- SiGe₅P₈ (space group Pm, no. 6): GGA-PBE volume 23.8 Å³ per atom
- AlIn₂Ga₂P₃As₂ (space group Cm, no. 8): GFN1-xTB (tight binding) volume 23.4 Å³ per atom
- HgZnO₂ (space group P3m1, no. 156): PET-OMat-S+D3(BJ) (machine-learned potential) volume 14.7 Å³ per atom
- cuprite Cu₂O: AM05 volume 12.7 Å³ per atom; vs lab value: volume 12.96 Å³/atom (diffraction)
- WIrO₄ (space group P2₁/c, no. 14): GGA-PBE volume 11.3 Å³ per atom
- HfZr2N3 (space group C2/m): PET-MAD-S 1.6 (machine-learned potential) volume 12.0 Å³ per atom
- Si₃C₂Sn (space group Cm, no. 8): PET-OMat-S (machine-learned potential) volume 16.2 Å³ per atom
- In₃GaPSb₂As (space group Pmm2, no. 25): GGA-PBEsol volume 29.1 Å³ per atom
- Zn₄Te₃Se (space group P4̄3m, no. 215): Stillinger-Weber (force field) volume 26.9 Å³ per atom
- La₂YSe₃ (space group Immm, no. 71): GGA-PBEsol volume 25.8 Å³ per atom
- BaFe₂S₃ (space group Cmcm, no. 63): GGA-PBE (remark: doubtful) volume 20.0 Å³ per atom; vs lab value: volume 21.70 Å³/atom (diffraction)
- Sc₄SeTe₅ (space group Cm, no. 8): rVV10 volume 29.4 Å³ per atom
- TiSnGe₄O₁₂ (space group C2, no. 5): rigid-ion Morse (force field) volume 13.3 Å³ per atom
- Fe4TeS7 (space group R3): PET-OMat-S (machine-learned potential) volume 14.1 Å³ per atom
- GeBi₂Te₄ (space group R3̄m, no. 166): LDA volume 31.0 Å³ per atom; vs lab value: volume 29.61 Å³/atom (diffraction)
- ScIn₃N₄ (space group Pm3̄m, no. 221): r²SCAN volume 12.3 Å³ per atom